## MoAl4 (R-3m)
HSE06 hybrid DFT results
formation energy: -0.02 eV atom⁻¹

## ZnGePAs (R3m)
r2SCAN meta-GGA results
formation energy: -0.21 eV atom⁻¹

## ScRu3C (Pm-3m)
HSE06 hybrid DFT results
formation energy: -0.46 eV atom⁻¹

## TlInMo2O8 (P-3m1)
DFT-LDA results
formation energy: -2.08 eV atom⁻¹

## GaB3As3Bi (P3m1)
r2SCAN meta-GGA results
formation energy: 0.22 eV atom⁻¹

## La2Zn2Al4SiGe (Amm2)
DFT (PBEsol) results
formation energy: -0.48 eV atom⁻¹

## NiSc (Cmcm)
SevenNet-l3i5 (machine-learned potential) results
formation energy: -0.50 eV atom⁻¹
observed: NiSc (Pm-3m): formation enthalpy = -89.3 kJ/mol (give or take 0.024, by direct synthesis calorimetry)

## Cu3Si2 (C2/m)
PET-OMAD-S (machine-learned potential) results
formation energy: -0.01 eV atom⁻¹

## Ti2Nb2N3 (C2/m)
SOGGA results
formation energy: -1.51 eV atom⁻¹

## Zr4AlC2Sb (P-6m2)
DFT-LDA results
remark: doubtful: it includes the strain energy of another functional's geometry
formation energy: -0.82 eV atom⁻¹

## Zr6In2N (Fm-3m)
r2SCAN-L results
formation energy: -0.59 eV atom⁻¹

## ilmenite-type CuVO3 (R-3)
r2SCAN+rVV10 results
remark: doubtful: it includes the strain energy of another functional's geometry
formation energy: -1.98 eV atom⁻¹

## BaSrIr2Ge6 (Amm2)
PET-OMAD-S (machine-learned potential) results
formation energy: -0.57 eV atom⁻¹

## Ca3InO (Pm-3m)
r2SCAN meta-GGA results
formation energy: -1.58 eV atom⁻¹

## InAl4Sb5 (Cm)
PET-OMat-S+D3(BJ) (machine-learned potential) results
formation energy: -0.05 eV atom⁻¹

## TiPtAl2 (P4/mmm)
DFT-LDA results
formation energy: -0.73 eV atom⁻¹